chalcopyrite MgSiP2 in I-42d (gap: G0W0, wavelength: 589, thickness: 500) was studied in r²SCAN with independent particles and G0W0's gap, at long wavelengths, where its static refractive index in the independent-particle approximation equals 2.696 and its long-wavelength birefringence in the independent-particle approximation equals 0.017.

Within strained cells' stresses (r²SCAN+rVV10), wurtzite-stannite CdCu2Se4Si is found to have a longitudinal elastic constant supplied to AMSET of 106 GPa.

Ag2CrGaO4 in No. 10 was studied in r²SCAN+U, where its V/N equals 12.0 Å^3/atom.

Hg2SnSiAs4 in I-4 (temperature: 300) was studied in Boltzmann equation in PET-MAD, on a structure that the potential relaxed and DFT didn't, where its MLIP-predicted mean relative line width of the phonon modes at room temperature from the Peierls-Boltzmann equation equals 2.05 %, its relative coherence contribution to the lattice thermal conductivity at room temperature (BTE, machine-learned potential) equals 2.85 %, its relative contribution of four-phonon processes to the scattering of heat-carrying modes at room temperature, from the Boltzmann transport equation with a machine-learned potential equals 21.6 % and its phonon mean-free-path at a normalised accumulated thermal conductivity of 0.5 at room temperature (Peierls–Boltzmann equation, ML interatomic potential) equals 87.8 nm.

CuIn3Zr5 in No. 193 was studied in PBEsol, where its formation energy per atom equals -0.29 eV atom⁻¹.

α-MnMoO4-type chromium vanadate was studied in HSE06, where its thermal-conductivity-weighted median phonon mean free path at room temperature from HSE06 BTE calculations equals 78.4 nm, its relative contribution of four-phonon processes to the scattering of heat-carrying modes at room temperature, from the Boltzmann transport equation with HSE06 equals 11.0 % and its proportion of κ_lat remaining with grain-boundary scattering in 50 nm grains at room temperature (HSE06 hybrid functional) equals 46 %.

Within r²SCAN+U+rVV10, CdCl6Mn2 in No. 162 is found to have a compression modulus of 24 GPa.

Within Boltzmann equation in r²SCAN, h-yttrium indium oxide is found to have a relative coherence contribution to the lattice thermal conductivity at room temperature (BTE, r2SCAN) of 4.37 %, a κL,max/κL,min at room temperature (r2SCAN, BTE) of 1.10, a smallest principal value of the lattice thermal conductivity tensor at room temperature from the Boltzmann transport equation with r²SCAN of 12.12 W m⁻¹ K⁻¹, a r2SCAN Boltzmann-equation mean phonon linewidth relative to frequency at room temperature of 1.76 % and a r²SCAN-calculated mean κph at room temperature of 12.5 W m⁻¹ K⁻¹.

Within r2SCAN, BCePt3 in No. 99 is found to have a theoretical electronic band gap of 0.00 eV. Measurements on BCePt3 (P4mm) find a band gap of 0 eV (a metal, no gap).

Within HSE06, Sn7GeO16 in Immm is found to have a formation energy per atom of -1.67 eV atom⁻¹.

Within r2SCAN, Tb2Co3Ge5 in Ibam is found to have a compression modulus of 124 GPa.

Within Boltzmann equation in r²SCAN+rVV10, AsCuGeTe in No. 160 is found to have a relative coherence contribution to the lattice thermal conductivity at room temperature (BTE, r2SCAN) of 0.39 % and a r2SCAN Boltzmann-equation mean phonon linewidth relative to frequency at room temperature of 0.84 %.

Within ensemble Monte Carlo (on r²SCAN's valleys corrected by HSE06), chalcopyrite BCuSe2 is found to have a relative decrease in electron velocity between the peak-velocity field and twice that field of 11 %, a peak electron drift velocity of 1.12 10⁷ cm/s, a field E at which electron vd reaches 90% of v_max of 21 kV/cm, an electron drift mobility in the field direction from Monte Carlo simulation of 890 cm² V⁻¹ s⁻¹, an average electron energy at 20 kV/cm of 0.078 eV and an average electron velocity over the first 50 nm at 20 kV/cm of 0.80 10⁷ cm/s.

wurtz-stannite CdLi2S4Sn was studied in r²SCAN+rVV10, where its average sound velocity vm equals 2.40 km s⁻¹, its highest acoustic velocity v_max over all propagation directions equals 4.75 km s⁻¹, its speed of the slowest acoustic mode in its slowest direction equals 1.95 km s⁻¹, its characteristic acoustic impedance of the polycrystalline material equals 14.7 MRayl and its amorphous limit of the lattice thermal conductivity at room temperature from the Cahill model equals 0.57 W m⁻¹ K⁻¹.

Within Boltzmann equation in the hybrid HSE06, Co2CuO8P2 in No. 2 is found to have a coherence fraction κC/κL at room temperature (HSE06, BTE) of 2.77 % and a mode-averaged relative phonon linewidth ⟨Γ/ω⟩ (HSE06 + BTE, 300 K) of 1.66 %.

AlC2Hf3 MAX phase was studied in r2SCAN, where its formation energy per atom equals -0.90 eV atom⁻¹.

Within r²SCAN, for the best-conducting or the mean polarisation, LaMg4Zn2 in P42/mnm is found to have an Epl of the lowest plasmon mode (best-conducting or average polarization) of 11.42 eV.

Within r²SCAN+rVV10, for the best-conducting or the mean polarisation, BiSc2Te in No. 57 (remark: above a zero of ε1 at 0.84 eV that is too damped to count) is found to have an Epl of the lowest plasmon mode (best-conducting or average polarization) of 16.24 eV.

Within QSGW, ZrSe2 (zirconium diselenide) in No. 164 is found to have a QSGW direct band gap of 1.92 eV. Measurements on it find a smallest direct gap of 1.61 eV.

Within HSE06, O4Y2 in No. 12 (temperature: 300) is found to have a HSE06 κph(300 K) along the crystallographic c axis from the Peierls–Boltzmann equation of 15.27 W m⁻¹ K⁻¹.

Within r2SCAN, Co12Mn5Y2 in No. 160 is found to have a maximum atomic magnetic moment μ_max of 3.52 μ_B, a μ_0M_s of 1.67 T, a Fermi-level spin polarization magnitude of 52 % and a FM stabilisation energy against the most favourable competing order of 11 meV per magnetic atom.

Within optB86b-vdW, Hf2Te in No. 194 is found to have a formation energy per atom of -0.43 eV atom⁻¹.

Within HSE06, O6ScV2 in No. 4 (temperature: 300) (remark: without scattering by spins) is found to have a lattice thermal conductivity along the most conductive direction at room temperature from the Boltzmann transport equation with HSE06 of 4.06 W m⁻¹ K⁻¹, an orientation-averaged phonon thermal conductivity at room temperature excluding phonon-isotope scattering (BTE with the HSE06 hybrid functional) of 3.19 W m⁻¹ K⁻¹, a lattice thermal conductivity κa at room temperature (Boltzmann transport, HSE06 hybrid functional) of 2.60 W m⁻¹ K⁻¹, a κL along b at room temperature (BTE, HSE06) of 2.93 W m⁻¹ K⁻¹ and a HSE06 κph(300 K) along the crystallographic c axis from the Peierls–Boltzmann equation of 4.05 W m⁻¹ K⁻¹.

Within r²SCAN+rVV10, Ca2S5Sb2 in No. 14 is found to have a theoretical electronic band gap of 1.75 eV.

Within r2SCAN, η-Hf3N2 is found to have a density of 13.54 g/cm^3, a formation energy with respect to competing phases of -27 meV/atom, a cohesive energy Ec of 7.40 eV atom⁻¹ and a D(EF) of 0.24 per eV per atom.

HgSe3Zn2 in No. 44 was studied in r2SCAN, where its V/N equals 24.8 Å^3/atom.

Within HSE06, on the structure from r²SCAN+U, of the electrons alone, at long wavelengths, AlTi2O5 in Cmc21 is found to have a linear birefringence of 0.222 and a refraction index of 2.190.

CuGaGeTe4 in I-4 was studied in r2SCAN, where its formation energy per atom equals -0.23 eV atom⁻¹.

NaP in P212121 was studied in derived from AMSET without the carriers' screening of phonons (r²SCAN's bands fitted to HSE06's, with spin-orbit coupling), and from the phonons' Boltzmann equation (r²SCAN), where its dimensionless figure of merit at 600 K, optimized over hole concentration, with the phonon thermal conductivity scaled from 300 K equals 0.263.

Within r²SCAN, quasi-harmonic to first order, BCu2InSe4 in No. 121 is found to have an αc (300 K, r²SCAN) of 12.2 ppm/K.

Within DD-r²SCANH with spin-orbit coupling, AlAsCdSe in No. 160 is found to have a DD-r²SCANH Eg(min. direct) − Eg(fundamental) of 0.00 eV.

spinel manganese chromite was studied in r2SCAN, where its density equals 4.97 g/cm^3, its formation energy with respect to competing phases equals -37 meV/atom and its cohesive energy Ec equals 5.43 eV atom⁻¹. Measurements on it find a density of 4.97 g/cm³ (spinel).